HSE06 predicts that Sr2RuGa in #160 has a V/N of 33.0 A^3/atom. HSEsol+SOC predicts that HfTiTa2Ge2 in #107 has a V/N of 17.2 A^3/atom. PBEsol predicts that rock-salt InN in Fm-3m has a V/N of 12.6 A^3/atom. In the lab, InN (P63mc) shows a volume of 15.39 Å³/atom (diffraction). PET-OMAD-S (machine-learned potential) predicts that BaMgAsBr in #129 (-1% (110) biaxial strain) has a V/N of 28.1 A^3/atom. r²SCAN-L predicts that Ca2In4SO7 in R3m has a V/N of 15.2 A^3/atom. TM gives HfPtCuSi2 in #119 a V/N of 14.7 A^3/atom. PET-OMAD-S (machine-learned potential) predicts that Ni2PtAg3Bi6 in #148 (-1% (0001) biaxial strain) has a V/N of 22.4 A^3/atom. WC predicts that MgYCu2 in Fm-3m has a V/N of 17.2 A^3/atom. PET-OMAD-S (machine-learned potential) predicts that LaY4 in I4/m has a V/N of 31.7 A^3/atom. LDA predicts that In3Al2P2As3 in #160 has a V/N of 24.4 A^3/atom. r2SCAN predicts that Y3IrNi2 in #123 has a V/N of 19.4 A^3/atom. r2SCAN predicts that TaPtCu4 in #216 has a V/N of 12.8 A^3/atom. optPBE-vdW predicts that Mg2ZrS4 in #12 has a V/N of 23.2 A^3/atom. HSE06 gives In3Ga2As4P in #8 a V/N of 25.6 A^3/atom. PBEsol gives Li2Ga2Se3S in #5 a V/N of 22.1 A^3/atom. PET-OMAD-S (machine-learned potential) predicts that ordered W0.5Mo0.5 in #65 has a V/N of 15.5 A^3/atom. r2SCAN gives LuCu4Au in #216 a V/N of 14.3 A^3/atom. PET-OMat-S (machine-learned potential) gives Hg4Zn3Se2Te5 in R3m a V/N of 32.0 A^3/atom. MACE-MPA-0 (machine-learned potential) gives La2PdSn3 in Cm a V/N of 26.9 A^3/atom. PBEsol gives CrB-type ZrSi (ε_[010] = +2.4%, uniaxial) a V/N of 17.5 A^3/atom. Experiment gives unstrained ZrSi (Cmcm) a volume of 17.49 Å³/atom (diffraction). r2SCAN predicts that Ag2ScF5 in #71 (at p = 1.5 GPa) has a V/N of 14.1 A^3/atom. vdW-DF-cx gives ZrGe in #63 a V/N of 18.6 A^3/atom. PET-MAD-S 1.6+D3(BJ) (machine-learned potential) gives WSTe in R3m (at 2 GPa) a V/N of 20.4 A^3/atom. r2SCAN predicts that Hf2Ir in #139 has a V/N of 18.6 A^3/atom. LDA gives Hf4CO3 in #123 a V/N of 11.3 A^3/atom. SevenNet-l3i5 (machine-learned potential) predicts that SrHgF4 in #129 (m/n superlattice, m = 2, n = 2) has a V/N of 15.9 A^3/atom. r2SCAN gives GaAl4As3Sb2 in #160 a V/N of 25.3 A^3/atom. SCAN predicts that RbCuS in #194 has a V/N of 23.1 A^3/atom. r2SCAN predicts that InAl2N3 in P3m1 has a V/N of 12.1 A^3/atom. PET-OMat-S (machine-learned potential) gives SrMg2P2 in #139 a V/N of 22.8 A^3/atom. BLYP gives Hf2OSe in #194 a V/N of 16.2 A^3/atom. AM05 predicts that Ca3AlO in Pm-3m (-0.5% uniaxial strain along [110]) (remark: doubtful: the k-mesh, or the interpolation on it, may be too coarse) has a V/N of 22.1 A^3/atom.